First-principles data

SG4 run on SnBePbMgTe4 (#10) finished: volume = 26.7 Å^3/atom
PET-OMAD-S (machine-learned potential) run on CdBa2H6 (#225) finished: volume = 14.4 Å^3/atom
DFT (PBEsol) run on CaNiRuSi2 (I-4m2) finished: volume = 15.6 Å^3/atom
LAK run on hexagonal Pd2Ge (#189) finished: volume = 16.0 Å^3/atom
hybrid DFT (HSE06) run on SrAg3Ga2 (P6/mmm) finished: volume = 21.4 Å^3/atom
DFT (LDA) run on Ag2GeSiTe4 (#42) finished: volume = 28.4 Å^3/atom
SevenNet-l3i5 (machine-learned potential) run on Na4OBrI (#107) finished: volume = 24.1 Å^3/atom
AM05 run on Pb2MgS3 (#156) finished: volume = 30.0 Å^3/atom
DFT (PBEsol) run on Rb2SeSO5 (#1) finished: volume = 20.9 Å^3/atom
PET-OMat-S (machine-learned potential) run on 6H-SiC, biaxial ε∥ = +1.6%, (0001) plane finished: volume = 10.8 Å^3/atom; vs experiment: unstrained SiC (6-layer polytype, P63mc): volume = 10.36 Å³/atom (diffraction)
r2SCAN+SOC run on Mo3Ta5 (#123) finished: volume = 17.0 Å^3/atom
optB86b-vdW run on Nb2Hf2CN3 (#164) finished: volume = 11.3 Å^3/atom
BEEF-vdW run on GaZn2Ti3 (#164) finished: volume = 15.8 Å^3/atom
SevenNet-l3i5 (machine-learned potential) run on LiSiNO (#160) finished: volume = 9.7 Å^3/atom
DFT (LDA) run on GeSb2Se2Te2 (#166), biaxial ε∥ = -2%, (10-10) plane finished: volume = 25.6 Å^3/atom
MACE-MPA-0 (machine-learned potential) run on ZnVCaF6 (#149), biaxial ε∥ = +1.2%, (0001) plane finished: volume = 14.0 Å^3/atom
rVV10 run on ZrTiTe4Br4 (C2) finished: volume = 30.4 Å^3/atom
DFT (LDA) run on InZrSi2 (#123) finished: volume = 17.5 Å^3/atom
DFT (PBEsol) run on LaLiTe2 (#166) finished: volume = 30.3 Å^3/atom
PET-MAD-S 1.6+D3(BJ) (machine-learned potential) run on CuKH2 (#12), uniaxially strained by +2% along [001] finished: volume = 15.4 Å^3/atom
PET-OMAD-S (machine-learned potential) run on AlMg2B6 (#166) finished: volume = 9.0 Å^3/atom
hybrid DFT (HSE06) run on ScTa2Fe3 (P4/mmm) (remark: doubtful) finished: volume = 16.3 Å^3/atom
hybrid DFT (HSE06) run on Mo2ZrSiC4 (#156), biaxial ε∥ = -1%, (10-10) plane finished: volume = 12.6 Å^3/atom
PET-MAD-S 1.6 (machine-learned potential) run on BiAlSr2O6 (#87) finished: volume = 12.5 Å^3/atom